DFT results

According to r²SCAN+SOC, Pd₁₁SiIn₄ [#71] (pair arrangement: intermediate) (remark: doubtful: it includes the strain energy of another functional's geometry) has a binding energy Eb of the defect pair (negative for attraction) of -0.629 eV.

According to GAM, AuIn₂ [#140] has a DOS near EF (about ±0.4 eV) of 0.394 states/eV per atom.

At the optB88-vdW level, Bi substituting for Ca (12-fold site) in Ca2AsH [Cmcm] (1 in 16) (remark: doubtful: it includes the strain energy of another functional's geometry) shows a substitution energy of 2.97 eV.

According to PBEsol, a neutral V_{Pt} center (site 3 of 4) in Pt₉Sn₂Bi [#123] (relative to the pure elements, supercell of 24 atoms) has a formation energy E_f of 0.74 eV.

At the r2SCAN level, ytterbium rhodium silicide [#139] (remark: doubtful) shows a unit cell dimension c of 9.939 angstrom. Experiment gives it a = 4.011, c = 9.861 Å (X-ray powder diffraction).

At the PBEsol level, Re substituting for Mg (4-fold site) in Mg2SiO4 [Cmc21] (1 in 12) shows a substitution energy of 8.73 eV.

According to PBEsol, RbBa2TaO5 [Immm] has a lowest zone-center optical phonon frequency (negative if imaginary) of 52.84 cm^-1, an average ε∞ of 4.229 and an orientationally averaged refractive index in the long-wavelength limit of 2.057.

At the r²SCAN+D3(BJ) level, a sheet of CdSbI [P21/m] (1 layer) shows an electron affinity χ of 4.59 eV.

According to HISS, HfZr₂N₃ [#187] has a DOS near EF (about ±0.4 eV) of 0.179 states/eV per atom.

According to PET-OMAD-S (machine-learned potential), a neutral Ge_{As} center in BeGePAs [#9] (relative to the pure elements, supercell of 40 atoms) has a formation energy E_f of 0.97 eV.

At the HSE06 level, Pu₂BiSb [#123] shows a magnetic moment of 2.52 μB/atom.

According to r2SCAN, the (001) surface plane of strontium zirconate [#15] (8.3 Å thick layer) has a specific surface energy of 1.01 J/m^2.

According to HSE06+D3(BJ), Cl substituting for Se (site 3 of 7) in TiMo3Se7Te [P1] (1 in 14) has a DOS near EF (about ±0.4 eV) of 0.144 states/eV per atom.

At the HSE06 level, SrCaYO₃ [#12] shows a DOS near EF (about ±0.4 eV) of 0.171 states/eV per atom and a ΔH_mix relative to Ca₂YO₃ (P-3m1) and Sr₂YO₃ (P-3m1) of 23.86 meV per atom.

According to HSE06, a neutral Al_{Ag} center (next to 4 Ag and 6 Al) in YAg₅Al₇ [#5] (supercell size: 26 atoms) has a DOS near EF (about ±0.4 eV) of 0.230 states/eV per atom.

According to OFR2, Lu₃Ru₂Al [#123] has a DOS near EF (about ±0.4 eV) of 0.537 states/eV per atom.